At the PBEsol level, SnGeSeTe (No. 160) (-2% biaxial strain in the (10-10) plane) shows a volume per atom of 25.7 Å^3/atom. According to PBEsol, NaMnAs2 (No. 139) (at 1.5 GPa) has a volume per atom of 18.9 Å^3/atom. At the revPBE0 level, Ag2FeCuP2O8 (No. 81) (+1.5% uniaxial strain along [001]) (remark: doubtful: it relaxed to a cell whose proportions differ from the given one's by over 8%) shows a volume per atom of 14.6 Å^3/atom. At the r2SCAN level, NbNi5 (No. 216) shows a volume per atom of 11.6 Å^3/atom. At the r2SCAN level, Na2LiNiH6 (No. 225) (at 9 GPa) shows a volume per atom of 7.5 Å^3/atom. At the SevenNet-0 (machine-learned potential) level, Sc5CoGa4 (No. 123) shows a volume per atom of 18.4 Å^3/atom. At the MACE-MPA-0 (machine-learned potential) level, Ta5NbMo6 (No. 71) shows a volume per atom of 16.9 Å^3/atom. At the HISS+SOC level, Ca5Ga4Sn (No. 123) shows a volume per atom of 25.6 Å^3/atom. According to PBEsol, TaAl2 (No. 70) has a volume per atom of 16.4 Å^3/atom. At the SOGGA11 level, Cs2NaTiCl6 (No. 225) (at 3 GPa) shows a volume per atom of 31.7 Å^3/atom. Experiment gives VCl3 (R-3) a volume of 22.62 Å³/atom (diffraction). At the LDA level, VCl3 (R-3) shows a volume per atom of 20.0 Å^3/atom. In experiments on UGeS (P4/nmm), the volume is 20.11 Å³/atom (diffraction). According to PBEsol, UGeS (No. 129) has a volume per atom of 18.7 Å^3/atom.